At the r2SCAN level, the neutral sulfur vacancy (next to 3 Bi and 3 Pb) in Pb2Bi2S3Po2 (P-3m1, no. 164) (vs. pure elements, 36 atoms/cell) (remark: doubtful: it includes the strain energy of another functional's geometry) shows a formation energy E_f of 2.23 eV.

According to PET-OMat-S (machine-learned potential), Zr10Ga3Bi3 (P-62m) has a GH of 40.19 GPa, a Hill-averaged Young's modulus of 106.5 GPa, an elastic stiffness constant C11 of 166.9 GPa, an elastic stiffness constant C12 of 104.0 GPa, an elastic stiffness constant C13 of 43.94 GPa and an elastic stiffness constant C33 of 198.8 GPa.

At the r2SCAN+D3(BJ)-ATM level, a neutral Ir vacancy (site 1 of 5) in ScHf3Ir12 (P4/mmm) (32-atom cell, from the pure elements) shows a formation energy E_f of 2.78 eV.

At the r2SCAN+rVV10 level, the (010) surface of TiCoAs (Pnma) (5.5 Å film) shows a work function Φ of 4.41 eV.

According to r2SCAN, a neutral Y vacancy (next to 1 Ga, 7 In and 6 Y) in Y6In5Ga (C2/m) (36-atom cell) has an electronic DOS in a window of about ±0.4 eV centered on the Fermi energy of 0.544 states/eV per atom.

At the PBEsol level, ZnReF6 (R-3) shows a lowest zone-center optical phonon frequency (negative if imaginary) of 106.8 cm-1.

According to HSEsol, CmCdO2 (P4/mmm, no. 123) (remark: doubtful) has an electronic DOS in a window of about ±0.4 eV centered on the Fermi energy of 0.244 states/eV per atom and a near-EF spin polarization of 3.89 %.

At the r2SCAN level, Cu2SiSe3 (Cmc2_1, no. 36) shows an atomic volume of 20.7 Å^3/atom.

According to PBEsol, BaScTe3 (C2/m, no. 12) has a speed of sound (shear waves, polycrystal) of 1.553 km/s and a Debye characteristic temperature from elastic data of 157.6 K.

According to LDA, a substitutional bromine dopant in Se (selenium) (Pm-3m, no. 221) (1 in every 32 substituted) has an electronic DOS in a window of about ±0.4 eV centered on the Fermi energy of 0.507 states/eV per atom.

At the r2SCAN+rVV10 level, an arsenic-for-selenium substitution (site 7 of 8) in ordered TaW0.5Mo0.5Se4 (P1, no. 1) (1 in every 16 substituted) shows an energy of substitution of 1.72 eV.

According to HSE06, ordered Hg0.75Zn0.25S (Cm, no. 8) has a computed energy gap of 0.88 eV.

According to LDA, a (100) slab of CaZn2GaSi (I-4m2, no. 119) (slab thickness = 4.0 Å) (remark: doubtful) has an electronic DOS in a window of about ±0.2 eV centered on the Fermi energy of 0.433 states/eV per atom.

According to SOGGA, a tellurium-for-iodine substitution in RbAgI2 (I-4m2, no. 119) (1 in every 18 substituted) has a net spin magnetisation per cell of 0.998 μ_B and a largest atomic spin magnetic moment of 0.365 μ_B.

At the PBEsol+D3(BJ) level, the (100) surface of Mg2Cd3STe4 (Imm2) (6.7 Å film) shows an electron affinity of 3.40 eV.

According to HSE06, a (10-11) slab of Mn3Fe (P6_3/mmc, no. 194) (slab thickness = 11.5 Å) has a computed energy gap of 0.00 eV.

At the PBEsol level, a (110) slab of PtZnIn (F-43m, no. 216) (slab thickness = 6.5 Å) shows a specific surface energy of 1.05 J m-2.

At the LDA level, a 2D sheet of HfZrTaSe6 (R3, no. 146) (thickness 1 layer) shows a work function Φ of 5.25 eV.

According to PBEsol, ordered Ga0.8Al0.2As (Cm, no. 8) has a lowest zone-center optical phonon frequency (negative if imaginary) of 66.64 cm-1.

According to MACE-MPA-0 (machine-learned potential), a (100) slab of Na3AuO2 (P4_2/mnm, no. 136) (slab thickness = 4.8 Å) has a specific surface energy of 0.50 J m-2.

According to optB88-vdW, a (11-20) slab of CoNi2InSb (P-6m2, no. 187) (slab thickness = 6.2 Å) has an electronic DOS in a window of about ±0.2 eV centered on the Fermi energy of 0.997 states/eV per atom.

At the PBEsol level, a vanadium-for-chromium substitution in Ti2CrCN2 (I4mm, no. 107) (20% V doping) (remark: not the ground state; doubtful) shows an electronic DOS in a window of about ±0.4 eV centered on the Fermi energy of 0.372 states/eV per atom, a near-EF spin polarization of 1.52 %, a net spin magnetisation per cell of 7.058 μ_B and a largest atomic spin magnetic moment of 1.897 μ_B.

According to AM05, the (11-20) surface of LaYZn2In2 (P-3m1) (7.0 Å film) (remark: doubtful: it includes the strain energy of another functional's geometry) has a specific surface energy of 1.31 J m-2.

At the PBEsol+D3 level, a (100) slab of ordered In0.8Ga0.2P0.8As0.2 (I-4m2, no. 119) (slab thickness = 6.2 Å) shows an E_vac − E_VBM of 4.97 eV.

At the HSE06 level, Re substituting for Sn in 4H-SnS2 (P63mc) (1 in 8) (remark: doubtful: it includes the strain energy of another functional's geometry) shows an energy of substitution of 1.48 eV.

At the r2SCAN level, a (001) slab of orthorhombic nickel germanide (slab thickness = 11.5 Å) shows a work function Φ of 4.55 eV.

According to PBEsol, an arsenic-for-iron substitution (next to 8 Fe) in Fe11Si5 (Pm-3m, no. 221) (1 in every 22 substituted) has a unit cell dimension a of 5.514 angstrom, an avg. dopant–NN distance (8 neighbors) of 2.359 angstrom and a relative variation of the volume per atom of 0.660 %.

According to vdW-DF3-opt1, B2 ruthenium aluminide (Pm-3m, no. 221) has an electronic DOS in a window of about ±0.4 eV centered on the Fermi energy of 0.767 states/eV per atom.

According to LDA, a (101) film of CaCoSb2 (about 8 Å thick (on the ordered crystal's own axes)) has a magnetization M of 0.00 μB/atom.

When TiSi (Pnma) is measured, the Young's modulus is 264 GPa (polycrystal, nanoindentation at 50 mN). At the SevenNet-0 (machine-learned potential) level, TiSi (titanium monosilicide) (C2/c, no. 15) shows a GH of 63.88 GPa, a Hill-averaged Young's modulus of 166.1 GPa, a polycrystalline Poisson's ratio ν (Hill average) of 0.300, an isotropic aggregate VP of 7.243 km/s, a speed of sound (shear waves, polycrystal) of 3.871 km/s and a Debye characteristic temperature from elastic data of 524.4 K.

According to PBEsol, Mg2Sc3MnS8 (R-3m, no. 166) has an electronic DOS in a window of about ±0.4 eV centered on the Fermi energy of 0.158 states/eV per atom, a near-EF spin polarization of 79.26 % and a largest atomic spin magnetic moment of 3.610 μ_B.

According to r2SCAN, a (110) slab of ordered NbW0.5Mo0.5 (Fm-3m, no. 225) (slab thickness = 9.0 Å) has a specific surface energy of 2.78 J m-2.